Simulation summary

Task: estimate the r²SCAN+rVV10 result for Y2HfGeO7 (space group Cm) (at 5 GPa).
Answer: calculated Eg 2.62 eV

Task: estimate the LDA result for gallium aluminum antimonide (GaAl5Sb6) (space group Pm).
Answer: calculated Eg 0.82 eV

Q: What does GW (G₀W₀@PBE) give for HfZr2TiO8 (space group I-42m) (+1.6% uniaxial strain along [001])?
A: The calculated Eg is 5.34 eV.

Q: What does HSE06@PBE give for Li2CdSiSe4 (space group I-4)?
A: The calculated Eg is 3.20 eV.

Q: What does GW (G₀W₀@PBE) give for CuSbS2O8 (space group Pm)?
A: The calculated Eg is 1.35 eV.

Q: What does PBE+D3(BJ) give for Bi2O2BrI (space group P4mm)?
A: The calculated Eg is 1.59 eV.
When Bi2O2BrI (alloy, P4/nmm) is measured, the band gap is 1.86 eV (optical absorption edge).

Task: estimate the LDA result for Sr2HfPbO6 (space group Fm-3m) (at 3 GPa).
Answer: calculated Eg 3.10 eV

Task: estimate the PBE result for Ga4NAs3 (space group P3m1).
Answer: calculated Eg 0.00 eV

Task: estimate the PBE0 result for WS2 (space group P63/mmc) (on the lattice of WSe2).
Answer: calculated Eg 1.83 eV
Experimentally, unstrained WS2 (P63/mmc) has a band gap of 1.32 eV (indirect, bulk).

Q: What does LDA give for a sheet of HfTiS2Se2 (-0.8% biaxial strain in its plane)?
A: The calculated Eg is 0.00 eV.

Task: estimate the WC result for Ag2CoPb (space group Fm-3m) (remark: not the ground state).
Answer: calculated Eg 0.00 eV

Task: estimate the GLLB-SC result for tungsten molybdenum oxide (WMoO6) (space group P4/mmm) (at 6 GPa).
Answer: calculated Eg 1.56 eV

Task: estimate the LDA result for gallium aluminum nitride (Ga5AlN6) (space group P3m1).
Answer: calculated Eg 2.18 eV

Task: estimate the WC result for baddeleyite TiO2 (+2% biaxial strain in the (100) plane).
Answer: calculated Eg 2.12 eV
In the lab, unstrained TiO2 (phase not stated) shows a band gap of 3.04 eV.

Q: What does GW (G₀W₀@PBE) give for Ga2PAs (space group P3m1)?
A: The calculated Eg is 1.46 eV.
Measurements on Ga2PAs (alloy, F-43m) find a band gap of 2.0 eV (300 K).

Q: What does RPBE give for Cu4SiCO6 (space group C2)?
A: The calculated Eg is 1.41 eV.